Within PBEsol, Laves phase RbBi$_2$ is found to have a volume of 36.1 Å³ per atom.
Within LDA, SeCl4 in P212121 is found to have a volume of 22.2 Å³ per atom. In experiments on SeCl4 (C2/c), the volume is 27.18 Å³/atom (diffraction).
Ba$_2$SrCaTi$_4$O$_{12}$ in I4/mmm, no. 139 was studied in PET-OMat-S (machine-learned potential), where its volume equals 12.6 Å³ per atom.
Within MACE-MPA-0 (machine-learned potential), SnPbGe$_2$ in R3m, no. 160 (under uniaxial strain of -0.5% in the [0001] direction) is found to have a volume of 30.2 Å³ per atom.
hafnium nickel tin half-Heusler (under uniaxial strain of -3% in the [111] direction) was studied in PET-MAD-S 1.6 (machine-learned potential), where its volume equals 18.3 Å³ per atom. Experimentally, unstrained HfNiSn (F-43m) has a volume of 18.76 Å³/atom (diffraction).
IGZO in R3m, no. 160 (+1% isotropic strain within the (0001) plane) was studied in MACE-MPA-0 (machine-learned potential), where its volume equals 12.3 Å³ per atom.
manganese selenide in P6$_3$/mmc, no. 194 (under uniaxial strain of +0.5% in the [0001] direction) was studied in r²SCAN, where its volume equals 19.8 Å³ per atom. In experiments on unstrained MnSe (P63mc), the volume is 24.70 Å³/atom (diffraction).
Within PBEsol, Pb2HfZrO6 in P4/mmm is found to have a volume of 14.1 Å³ per atom.
Within PBE, PbBeS$_2$ in I4/mcm, no. 140 is found to have a volume of 19.6 Å³ per atom.
Within LDA, B20 ruthenium monosilicide is found to have a volume of 12.8 Å³ per atom.
Ge1 Hg1 Na2 O4 in Pmm2, #25 (at 1.5 GPa) was studied in PBE, where its volume equals 12.3 Å³ per atom.
Within GFN1-xTB (tight binding), SiC$_3$ in R3m, no. 160 is found to have a volume of 8.3 Å³ per atom.